First-principles data

GFN1-xTB (tight binding) run on 4H-SiC (P63mc), started as P63mc finished: relative energy E_rel (reference: R3m structure) = 9.05 meV/atom
rVV10 run on α-SnSe finished: VRH shear modulus G = 15.52 GPa, E_Hill = 39.60 GPa, Voigt-Reuss-Hill Poisson ratio ν_VRH = 0.276; vs lab value: shear modulus 16 GPa (α), Young's modulus 39 GPa (α), Poisson's ratio 0.22 (α)
PET-OMat-S (machine-learned potential) run on β1-Ni3Si, +1.2% biaxial strain in the (111) plane finished: lowest optical phonon frequency at Γ (imaginary shown as negative) = 179.5 cm⁻¹
DFT (PBE) run on Ga3Al2As3Sb2 (I-4m2) finished: lattice constant a = 4.204 angstrom, lattice parameter c = 29.62 angstrom, mass density = 4.640 g/cm³, average nearest-neighbor distance = 2.547 angstrom, shortest center-to-vertex distance in the Sb coordination polyhedron = 2.645 angstrom, longest Sb bond length in the first coordination shell = 2.651 angstrom
DFT (PBEsol) run on cubic Sb (Pm-3m, cubic) finished: N(E) within ~0.2 eV of E_F = 0.481 states/eV per atom, average electron speed at the Fermi level = 16.16 10⁵ m/s
DFT (PBEsol) run on tetragonal PtHg2 (P4/mmm, tetragonal), +3% uniaxial strain along [110] finished: atomic volume = 22 A^3/atom; vs lab value: unstrained PtHg2 (P4/mmm): volume 21.33 Å³/atom (diffraction)
r2SCAN meta-GGA run on willemite-II Si3N4 (remark: doubtful: it includes the strain energy of another functional's geometry) finished: E_f = -1.1 eV per atom; vs lab value: Si3N4 (P63): formation enthalpy -828 kJ/mol (powder, 298.15 K, fluorine combustion calorimetry)
rev-vdW-DF2 run on TiSSe (P3m1), on the lattice of HfSSe finished: average nearest-neighbor distance = 2.515 angstrom, ⟨d⟩ from the Ti site to its 6 NNs = 2.544 angstrom
DFT (PBEsol) run on NbRu2Mo (P4mm) finished: ρ_0λ within the basal plane = 6.138 10⁻¹⁶ Ω m², ρλ product along [001] = 19.40 10⁻¹⁶ Ω m²
DFT (PBE) run on layered perovskite Sr2RuO4 (I4/mmm, tetragonal), +2% biaxial strain in the (100) plane (remark: doubtful) finished: largest on-site spin moment = 0.128 μB
GW (G0W0 from PBE) run on rhombohedral LiAlTe2 (R3m, rhombohedral) finished: computed smallest direct gap = 1.590 eV
SevenNet-l3i5+D3(BJ) (machine-learned potential) run on tetragonal ordered Sc0.25Ga0.5Al0.25N (P-42m, tetragonal) finished: E_f = -1.1 eV per atom
rev-vdW-DF2 run on ordered GeS0.25Se0.25Te0.5, 2D sheet, +2% biaxial strain in its plane finished: m_h* (harmonic average over directions) = 0.277 m₀, E_strain = 5.689 meV/atom, average in-plane stress σ_2D (+ tensile, − compressive) = 2.072 N/m
SevenNet-l3i5 (machine-learned potential) run on rhombohedral NaSbO2 (R-3m, rhombohedral) finished: VRH shear modulus G = 34.69 GPa, E_Hill = 89.42 GPa, largest normal-mode wavenumber at the simulation cell's Brillouin-zone center = 406.3 cm⁻¹, Voigt-Reuss-Hill Poisson ratio ν_VRH = 0.289, polycrystalline longitudinal sound velocity = 4.798 km s⁻¹, polycrystalline transverse sound velocity = 2.615 km s⁻¹
PET-OMat-S (machine-learned potential) run on FeB-type TiSi (Pnma), +0.5% uniaxial strain along [010] finished: atomic volume = 15 A^3/atom
PET-MAD-S 1.6 (machine-learned potential) run on tetragonal ordered GaP0.2Sb0.8 (I-4, tetragonal) (remark: without LO-TO splitting) finished: highest-frequency Γ mode without LO–TO splitting = 323 cm⁻¹